DFT results

clinosafflorite (CoAs2), -1% axial strain in the [010] direction | PBEsol | lowest optical phonon at the zone centre (negative if imaginary): 102.0 cm⁻¹ | mean lattice thermal conductivity at 300 K: 28.56 W/(m K) | mean lattice thermal conductivity at 300 K with a single isotope of each element: 28.56 W/(m K) [observed: unstrained CoAs2 (P21/c): thermal conductivity 11.7 W/(m K) (polycrystal, 300 K, total thermal conductivity)]
Be2SnSiP4 (I-4, #82), (001) biaxial strain, ε = +2% | r2SCAN | energy relative to the unstrained cell: 7.239 meV/atom | mean in-plane stress, positive in tension: 3.087 GPa
3R β-CuCNS (R3m), +2% uniaxial strain along [11-20], other dimensions held | r2SCAN | mean distance to the nearest neighbour: 1.471 Å | shortest distance from S to its first shell of neighbours: 1.663 Å | longest distance from S to its first shell of neighbours: 1.663 Å
PdTe (P42/mmc) | r2SCAN | volume: 27.3 Å³ per atom [observed: PdTe (P63/mmc): volume 21.17 Å³/atom (diffraction)]
AgCuIn2Te4 (I-4, #82), P = 3 GPa | PET-OMat-S+D3(BJ) (machine-learned potential) | volume: 29.8 Å³ per atom
Sr2LaNbO6 (R-3) | WC | formation energy: -3.20 eV per atom
ScGaAl2N4 (Cmmm) | PET-OMat-S (machine-learned potential) (remark: without LO-TO splitting) | highest zone-center phonon frequency: 725 cm⁻¹
TaCoSi (Cmcm, #63) | r²SCAN+rVV10 | formation energy: -0.62 eV per atom
FeSi-type RuSi (P213) | r2SCAN | volume: 13.0 Å³ per atom
MoGaSb (I4mm, #107) | TM | computed band gap: 0.00 eV
Al4NP2Sb (P3m1, #156) | r²SCAN+SOC | density of states within about 0.2 eV of the Fermi level: 0.079 states/eV per atom
V3Al (Pm-3n, #223) | LDA | density of states within about 0.2 eV of the Fermi level: 1.824 states/eV per atom | spin polarisation near the Fermi level: 1.41 % | largest spin moment on one atom: 0.233 μB
K5AuBr4 (C2/m, #12) | r2SCAN | formation energy: -1.71 eV per atom
ZrNb2W3 (P4/mmm, #123), at the lattice parameters of MoNb2W3 | LDA | computed band gap: 0.00 eV
Fe5MoGe2 (P-4m2) | HSE06 | formation energy: 0.00 eV per atom
V4SiS8 (F-43m, #216), at the lattice parameters of V4SiSe8 | PBEsol | density of states within about 0.4 eV of the Fermi level: 0.522 states/eV per atom | spin polarisation near the Fermi level: -6.63 % | largest spin moment on one atom: 0.896 μB
Ag3AlGa2O6 (C2/m) | r2SCAN | computed band gap: 1.39 eV
CaNi3Al2 (P6/mmm, #191) | PBEsol | volume: 14.7 Å³ per atom
Sc4InN5 (I4/m, #87) | r²SCAN+rVV10 | volume: 11.6 Å³ per atom
Na2BiSbSe4 (P2/m, #10) | PBEsol+D3(BJ) (remark: doubtful: it includes the strain energy of another functional's geometry) | formation energy: -0.67 eV per atom
GaAl2As3 (Cmc2_1, #36) | LDA | mean electron effective mass: 0.19 electron masses
In4N2PAs (I-4, #82) | r2SCAN | lowest optical phonon at the zone centre (negative if imaginary): 73.46 cm⁻¹
Mn2FeAl3 (P4/mmm, #123) | r2SCAN (remark: doubtful: it relaxed to a cell whose proportions differ from the given one's by over 8%) | elastic constant C13: 57.69 GPa | elastic constant C33: 40.75 GPa | elastic constant C44: 129.6 GPa | largest spin moment on one atom: 2.801 μB | Poisson's ratio (Hill average): 0.141 | longitudinal speed of sound in a polycrystal: 5.425 km/s
ScTaP (P4/nmm, #129) | r2SCAN | resistivity times mean free path, ρλ (along c): 28.33 10⁻¹⁶ Ω m²